DFT-LDA run on sinoite (Si2N2O), (010)-oriented surface, d_slab = 11.0 Å finished: calculated electronic band gap = 3.1 eV
mBJ run on ruthenium germanide RuGe (Pm-3m), Pd_Ru defect, site fraction 1/16 (remark: doubtful) finished: net spin magnetisation per cell = 0.222 μB, largest local spin magnetic moment μ_spin = 0.095 μB
Tersoff (force field) run on Ge-III finished: average volume per atom = 22 Å^3/atom [experiment: volume = 20.45 Å³/atom (diffraction)]
MACE-MPA-0 (machine-learned potential) run on zirconium molybdenum iridium silicide ZrMoIr2Si2 (Pmc2_1) finished: average volume per atom = 15 Å^3/atom
DFT (PBE) run on MoWSe2S2 (P-6m2) finished: calculated widest band gap in the vicinity of the Fermi level = 0.923 eV, calculated E_LUMO − E_HOMO = 0.923 eV [experiment: MoWSe2S2 (alloy, P63/mmc): optical gap = 1.74 eV (nanostructure, UV-Vis absorbance)]
DFT (PBE) run on W2SSe3 (Pmn21), sheet, 3 layers (remark: doubtful) finished: VBM depth below vacuum = 5.3 eV
DFT (PBEsol) run on P, Ge substituting for P in a sheet, 1 in 32 finished: electron affinity (EA) = 5.3 eV
DFT (PBEsol) run on SnPbSeTe (R3m), Bi_Te defect, site fraction 1/7 (remark: doubtful: the cells may differ in a second way, such as a distortion that only some of them made, so their differences needn't come from the stated change) finished: substitution energy E_sub = 1.1 eV